{"compound": "FeAl10Mo9O30", "space_group": "#1", "method": "r2SCAN+U", "largest atomic moment [μB]": 3.69, "lead of parallel spins over the best other order [meV per magnetic atom]": -101}
{"compound": "Y3O2", "space_group": "#164", "method": "r2SCAN", "density [g/cm³]": 4.78, "energy above competing phases [meV/atom]": 47, "cohesive energy [eV/atom]": 6.14, "states at Fermi level [per eV per atom]": 0.22}
{"compound": "Pt19Ag6Au5B4", "space_group": "Cm", "system": "(001) surface", "method": "RPBE", "adsorption energy of C by RPBE [eV]": 3.82, "adsorption energy of CH3 by RPBE [eV]": 0.94, "adsorption energy of C less that of CH3 by RPBE [eV]": 2.89}
{"compound": "Sr10Sb2Te7", "space_group": "#63", "method": "r2SCAN+rVV10", "volume [Å³/atom]": 38.3}
{"compound": "LaCuBi2", "space_group": "P4/nmm", "system": "(112) surface", "method": "r2SCAN+rVV10", "surface energy [J/m2]": 0.90}
{"compound": "Be13C5N2", "space_group": "#58", "method": "HSE06", "theoretical least direct gap [eV]": 2.20}
{"compound": "LaTiSbO6", "space_group": "#10", "method": "DD-r2SCANH with spin-orbit coupling", "excess of the least direct gap over the band gap by DD-r2SCANH [eV]": 0.02}
{"compound": "KZn4P3", "space_group": "#166", "method": "r2SCAN", "shear modulus [GPa]": 36, "Young's modulus [GPa]": 89}
{"compound": "CePt3", "space_group": "Pm-3m", "method": "r2SCAN", "net magnetic moment [μB/atom]": 0.00}
{"compound": "Hf5Si3", "space_group": "P63/mcm", "method": "r2SCAN", "elongation of the equilibrium shape": 1, "flatness of the equilibrium shape": 1.14, "share of the equilibrium shape on its main form of face [%]": 33, "mean surface energy of the equilibrium shape [J/m²]": 2.12, "formation energy of a 5 nm particle [eV per atom]": -0.484, "sphericity of the equilibrium shape": 0.96}
{"compound": "ZrIr", "space_group": "Cmcm", "system": "(110) surface", "method": "r2SCAN", "surface energy [J/m2]": 2.01}
{"compound": "SnHPO3", "space_group": "#146", "experimental value": "SnHPO3 (Cc): volume 14.62 Å³/atom (295 K, diffraction)", "method": "r2SCAN", "volume [Å³/atom]": 17.2}